Simulation summary

* Cr2GaC (P63/mmc): r²SCAN0 lattice constant a 2.986 Å, c 13.023 Å [experiment: a = 2.88, c = 12.61 Å]
* beryllium (Be) (P6_3/mmc): revPBE lattice constant a 2.279 Å, c 3.593 Å [experiment: a = 2.287, c = 3.583 Å (α)]
* Hf2Au (I4/mmm): vdW-DF3-opt2 lattice constant a 3.224 Å, c 11.577 Å [experiment: a = 3.231, c = 11.606 Å (C11b)]
* skutterudite rhodium triarsenide: rev-vdW-DF2 lattice constant a 8.532 Å [experiment: a = 8.443 Å (skutterudite, 298 K)]
* A15 Cr3Ir: LAK lattice constant a 4.812 Å [experiment: a = 4.678 Å (A15)]
* K6Yb3P5S20 (C2/c): PBE lattice constant a 27.718 Å, length of lattice vector b 12.871 Å, c 25.780 Å, unit-cell angle β 118.22 degrees
* thorium oxysulfide (ThOS) (P4/nmm): LDA lattice constant a 3.915 Å, c 6.649 Å [experiment: a = 3.96, c = 6.73 Å (PbFCl type)]
* Zn2In2S5 (R3m): HSEsol lattice constant a 3.856 Å, c 45.089 Å [experiment: a = 3.85, c = 46.27 Å (IIIa, 300 K)]